{"compound": "Cd5Ga3", "space_group": "Pmmm", "method": "DFT (PBEsol)", "density of states N(E) averaged over approximately EF ± 0.2 eV [states/eV per atom]": 0.377}
{"compound": "GaNbO4", "space_group": "I-4m2", "method": "DFT (PBEsol)", "remark": "doubtful", "effective mass of electrons [m_e]": 0.54}
{"compound": "RbPbI3", "space_group": "Pnma", "method": "DFT (PBEsol)", "computed direct band gap [eV]": 2.363}
{"compound": "Na4BaN2", "space_group": "I41/amd", "system": "at 6 GPa", "method": "DFT (PBEsol)", "mean atomic volume [A^3/atom]": 18.9}
{"compound": "Rb3Cl2I", "space_group": "P-6m2", "method": "DFT (PBE)", "directional harmonic mean hole mass ⟨1/mh*⟩⁻¹ [m_e]": 1.265}
{"compound": "orthorhombic CoPO4 (cobalt(III) phosphate)", "space_group": "Pnma", "method": "PBE+U", "formation energy per atom [eV atom⁻¹]": -2.08}
{"compound": "trigonal V2Pt3SSe9", "space_group": "P3m1", "method": "PBE+D3(BJ)", "a-axis lattice constant [angstrom]": 3.649, "c-axis length [angstrom]": 25.77, "calculated density [g/cm³]": 7.991, "mean nearest-neighbour distance [angstrom]": 2.501}
{"compound": "rhombohedral CeC3O6H3", "space_group": "R3m", "system": "biaxial ε∥ = +1%, (0001) plane", "method": "DFT (r2SCAN)", "magnetization M [μB per atom]": 0.08}
{"compound": "rhombohedral Ga2Al2AsSb3", "space_group": "R3m", "method": "MACE-MPA-0 (machine-learned potential)", "Hill shear modulus [GPa]": 25.94, "E_VRH [GPa]": 66.80, "C11 [GPa]": 92.34, "C12 [GPa]": 35.10, "C13 [GPa]": 28.94, "C33 [GPa]": 101.4}
{"compound": "orthorhombic AgZr2", "space_group": "Cmcm", "method": "DFT (PBE)", "mean atomic volume [A^3/atom]": 21.0, "experimental value": "AgZr2 (I4/mmm): volume = 21.08 Å³/atom (diffraction)"}
{"compound": "tetragonal KBiTi2O6", "space_group": "P4/mmm", "method": "DFT (r2SCAN)", "mean atomic volume [A^3/atom]": 11.8}
{"compound": "trigonal CdZn2Te3", "space_group": "P3m1", "system": "uniaxial strain ∥ [1-100]: -2%", "method": "DFT (PBE)", "average Poisson strain [%]": 0.584}
{"compound": "rhombohedral ScAlO3 (scandium aluminate)", "space_group": "R3c", "method": "MS2", "remark": "doubtful: it includes the strain energy of another functional's geometry", "formation energy per atom [eV atom⁻¹]": -3.45}
{"compound": "orthorhombic ordered Sn0.25Ge0.75O2", "space_group": "Cmmm", "system": "uniaxial strain ∥ [010]: -2.4%", "method": "DFT (PBEsol)", "a-axis lattice constant [angstrom]": 6.326, "lattice parameter b [angstrom]": 6.275, "c-axis length [angstrom]": 6.004, "calculated density [g/cm³]": 6.474, "mean nearest-neighbour distance [angstrom]": 1.910, "shortest Ge–X distance (X in the first shell) [angstrom]": 1.896}
{"compound": "GeSi3O8", "space_group": "C2/m", "system": "+3% biaxial strain in the (100) plane", "method": "DFT (PBE)", "longest Si–neighbour distance in the first coordination sphere [angstrom]": 1.877, "relative change in the (100) interplanar spacing [%]": -2.546}
{"compound": "monoclinic ordered Ge1.5Si1.5N4", "space_group": "Pm", "system": "under an applied pressure of 2 GPa", "method": "MACE-MPA-0 (machine-learned potential)", "mean atomic volume [A^3/atom]": 11.5}
{"compound": "CdBeSSe", "space_group": "P3m1", "method": "vdW-DF-cx", "directional harmonic mean hole mass ⟨1/mh*⟩⁻¹ [m_e]": 0.361}
{"compound": "tetragonal La2RuAlO6", "space_group": "P4/mmm", "method": "DFT (PBEsol)", "remark": "doubtful", "magnetization M [μB per atom]": 0.05}
{"compound": "orthorhombic Al2ZrO5", "space_group": "Cmcm", "system": "biaxially strained by +3% in the (001) plane, cell otherwise fixed", "method": "HSE03", "computed band gap [eV]": 6.09}
{"compound": "trigonal CdHgSTe", "space_group": "P3m1", "system": "biaxial ε∥ = +0.8%, (0001) plane", "method": "DFT (PBEsol)", "remark": "without LO-TO splitting", "highest Γ-point phonon frequency [cm^-1]": 255}
{"compound": "orthorhombic CoCu3", "space_group": "Pmm2", "method": "DFT (PBEsol)", "mean atomic volume [A^3/atom]": 11.1}
{"compound": "tetragonal ordered Mg0.5Hg0.5I2", "space_group": "P-4m2", "system": "biaxial ε∥ = -0.75%, (001) plane", "method": "optB88-vdW", "total energy per atom referenced to zero strain [meV/atom]": 0.339, "mean in-plane stress (negative in compression) [GPa]": -0.156}
{"compound": "zinc-blende Sn0.5Ge0.5", "system": "under an applied pressure of 6 GPa", "method": "GFN1-xTB (tight binding)", "mean atomic volume [A^3/atom]": 26.2}
{"compound": "cubic CsOs2O6", "space_group": "Fd-3m", "system": "uniaxial strain ∥ [001]: +3%", "method": "SevenNet-0 (machine-learned potential)", "total energy per atom referenced to zero strain [meV/atom]": 5.509, "tension-positive uniaxial stress [GPa]": 3.939}